With AM05, we obtain for rhombohedral HfTi2SrO6 in R32 a magnetization M of 0.14 μ_B/atom.
With RPBE, we obtain for anatase titanium dioxide a volume of 12.0 Å3/atom. When it is measured, the volume is 11.17 Å³/atom (diffraction).
Calculations on rock-salt SiC in Fm-3m with PBE+D3 yield a near-Fermi-level density of states (DOS, window half-width ≈ 0.2 eV) of 0.141 states/eV per atom and an energy relative to the Pmma phase of -63.41 meV per atom.
Calculations on cubic TlCsF3 in Fm-3m with HSE06@PBE yield a calculated E_gap of 3.33 eV.